Computed values

Calculations on CaBF5 [Pmn21] with AM05 (remark: doubtful: it includes the strain energy of another functional's geometry) yield a formation enthalpy of -3.19 eV atom⁻¹.
With HSE06+D3, we obtain for tetrafluoroethylene (C2F4) [P21/c] (at a pressure of 2 GPa) a longest C bond length in the first coordination shell of 1.317 Å and a volume change of -11.76 %.
With PET-MAD-S 1.6 (machine-learned potential), we obtain for FrK2Ag3Sb2 [R-3m] a bulk elastic modulus of 20 GPa.
With GGA-PBEsol, we obtain for ordered Ti1.5Zr0.5BiP [P3m1] (remark: without LO-TO splitting) a highest phonon wavenumber at q = 0 (without LO–TO splitting) of 411 cm^-1.
With SevenNet-l3i5+D3(BJ) (machine-learned potential), we obtain for CsAlSe2 [C2/c] (lattice fixed to that of CsGaSe2) a bulk elastic modulus of 13 GPa.
With GGA-PBEsol, we obtain for Ag2MnI6 [Fm-3m] a magnetic moment per atom of 0.35 μB per atom.
With r²SCAN, we obtain for Si2GeC3 [Cm] (Cm ordering, 50% unlike pairs) a calculated electronic band gap of 2.38 eV.
With PET-OMat-S (machine-learned potential), we obtain for Cu5Co3Ni6 [Cm] a formation enthalpy of 0.06 eV atom⁻¹.
Calculations on SrMgSn2Se4 [Cmmm] ((100) in-plane biaxial strain of +3%, no out-of-plane cell relaxation) with r2SCAN-L yield a power reflection coefficient at 589 nm of 49.14 %, an index of refraction n for 589 nm light of 3.969, an optical extinction coefficient at a wavelength of 589 nm of 2.554, an index of refraction n for 193 nm light of 1.521 and an optical extinction coefficient at a wavelength of 193 nm of 1.729.
Experiment gives Y2NCl3 (C2/m) a volume of 21.86 Å³/atom (diffraction). Calculations on beta-Y2NCl3 with GGA-PBEsol yield a volume per atom of 22.2 Å^3/atom.
With SCAN+rVV10, we obtain for Sr4PBiO [I4mm] a formation enthalpy of -1.74 eV atom⁻¹.
With DFT-LDA, we obtain for CdPbMg2O4 [Pmm2] a me* of 0.48 m_e.
Calculations on Sc3RhIr2Ge3 [Amm2] with AM05 yield an electronic density of states near the Fermi level (within about 0.2 eV) of 0.346 states/eV per atom.
Calculations on SrBi2O6 [P-31m] (at 7.5 GPa) with MS-PBEl yield a hole effective mass (harmonic mean over directions) of 3.682 m_e.
With r²SCAN, we obtain for Cu4P6N12O [I-43m] a D_calc of 4.076 g cm⁻³, an average nearest-neighbor distance of 1.707 Å, a cell parameter a of 7.982 Å and a mean Cu-site bond distance (CN = 4) of 2.031 Å.
In the lab, InN (P63mc) shows a band gap of 0.67 eV. Calculations on rocksalt indium nitride [Fm-3m] with r²SCAN yield a calculated Eg^dir of 1.253 eV.
Calculations on SrMg2AgSi [I4mm] with DFT-LDA yield an electronic density of states near the Fermi level (within about 0.2 eV) of 0.394 states/eV per atom.
Calculations on Ti3W [Immm] with PET-OMat-S (machine-learned potential) yield a volume per atom of 16.7 Å^3/atom.
With r²SCAN, we obtain for MgLaNi2Al2 [P-3m1] a D_calc of 5.022 g cm⁻³, an average nearest-neighbor distance of 2.609 Å, a cell parameter a of 4.229 Å, a unit-cell edge length c of 7.142 Å and a mean Al-site bond distance (CN = 4) of 2.462 Å.
Calculations on Ge2Al2S5 [P-3m1] with r2SCAN+rVV10 yield an electronic density of states near the Fermi level (within about 0.2 eV) of 0.051 states/eV per atom.
With GGA-PBEsol, we obtain for Ti2Pd3NiGe3 [Amm2] (-2.25% biaxial strain in the (001) plane) an electronic density of states near the Fermi level (within about 0.2 eV) of 0.930 states/eV per atom, a strain energy per atom of 12.46 meV atom⁻¹ and an average in-plane stress (tensile positive) of -5.730 GPa.
Experiment gives unstrained Mg2PN3 (Cmc21) a volume of 10.87 Å³/atom (diffraction). Calculations on Mg2PN3 [Cmc21] (uniaxial strain ∥ [001]: +0.75%) with HSE yield a volume per atom of 10.7 Å^3/atom.
Calculations on HP1-SiS2 [P21/c] with GLLB-SC yield a hole effective mass (harmonic mean over directions) of 1.733 m_e.
Calculations on SO2 [Aea2] (at 2 GPa) with rev-vdW-DF2 yield a me* of 1.96 m_e.